Task: estimate the r2SCAN+rVV10 result for the Au-Ag-Zn compound Au3AgZn2 [#123].
Answer: density of states N(E) averaged over approximately EF ± 0.2 eV 0.245 states/eV per atom

Q: What does LDA give for orthorhombic AgCNS (-1% equibiaxial strain in (001))?
A: The E_strained − E_unstrained is 0.455 meV per atom and the mean in-plane normal stress in the tension-positive convention is -0.404 GPa.

Task: estimate the PET-MAD-S 1.6 (machine-learned potential) result for KNa2SbSe3S [Cm].
Answer: compression modulus 15 GPa

Task: estimate the r2SCAN-L result for CaGa2SiN4 [#121].
Answer: cell volume per atom 11.8 A^3/atom

Q: What does r2SCAN+rVV10 give for tungsten ditelluride [#160]?
A: The unit cell dimension a is 3.543 Å, the lattice constant c is 21.45 Å, the ρ is 9.382 g cm⁻³, the nearest-neighbor distance averaged over all atoms is 2.723 Å and the average distance between Te and its 3 nearest neighbours is 2.723 Å.
As measured, WTe2 (orthorhombic, Pmn21) has a density of 9.43 g/cm³ (298 K).

Task: estimate the BEEF-vdW result for the Ir-Rh-Al compound IrRhAl2 [#67].
Answer: density of states N(E) averaged over approximately EF ± 0.2 eV 0.525 states/eV per atom

Q: What does SevenNet-l3i5 (machine-learned potential) give for LaYCN2O2 [#156]?
A: The formation energy is -2.18 eV per atom.

Task: estimate the SevenNet-0 (machine-learned potential) result for A15 Ti3Pt (under 4.5 GPa).
Answer: cell volume per atom 15.6 A^3/atom
In experiments on Ti3Pt (Pm-3n) at ambient pressure, the volume is 15.91 Å³/atom (diffraction).

Q: What does HISS+SOC give for Zn2Hg4Se3S3 [#1]?
A: The cell volume per atom is 24.7 A^3/atom.

Q: What does PET-OMAD-S (machine-learned potential) give for Sr2AgCd [Amm2] (on the lattice of Sr2AgZn)?
A: The lowest zone-center optical phonon frequency (negative if imaginary) is 72.82 cm^-1.

Task: estimate the PBEsol result for Ga4In2PSb5 [#156] (+1.2% equibiaxial strain in (11-20)).
Answer: lowest zone-center optical phonon frequency (negative if imaginary) 25.66 cm^-1

Task: estimate the r²SCAN result for the Sc-Ni-Ga compound Sc2NiGa [#123].
Answer: density of states N(E) averaged over approximately EF ± 0.2 eV 0.579 states/eV per atom, Fermi velocity averaged over the Fermi surface 4.094 10⁵ m/s, direction-averaged Drude plasma frequency 4.170 eV, basal-plane Drude plasma energy ħω_p 4.519 eV, ⟨ρλ⟩ (orientational average) 13.62 10⁻¹⁶ Ω m² and ρλ figure of merit for basal-plane transport 11.85 10⁻¹⁶ Ω m²